Calculated properties

formula & space group & case & theory & computed band gap [eV] & experimental value \\
\hline
orthorhombic NaCdHBr2 & Pmmm, No. 47 & at p = 5 GPa & HSE06@PBE & 2.5 & - \\
As2Se3 & C2/m & -2% biaxial strain in the (100) plane & HSE06@PBE & 0.7 & unstrained As2Se3 (P21/c): band gap 1.99 eV (single crystal, 10 K, electroabsorption) \\
Ba2BiTaO6 & P4/mmm & - & PBEsol & 0.0 & Ba2BiTaO6 (R-3): band gap 3.2 eV (film, 40 nm, optical absorption) \\
orthorhombic Ba2ZrRuO6 & Cmmm, No. 65 & with the lattice vectors of Ba2TiRuO6 & r2SCAN & 0.0 & - \\
hexagonal Nb5C6 & P63/mcm, No. 193 & - & rev-vdW-DF2 & 0.0 & - \\
hexagonal silica & P6222, No. 180 & - & PBE+D3(BJ) & 5.6 & SiO2 (phase not stated): band gap 9.0 eV (300 K) \\
cristobalite-type aluminum phosphate & I-4, No. 82 & - & HSEsol & 7.4 & AlPO4 (phase not stated): optical gap 8.1 eV \\
KNaGeF6 & F-43m & -0.5% biaxial strain in the (001) plane & HSE06@PBE & 8.1 & - \\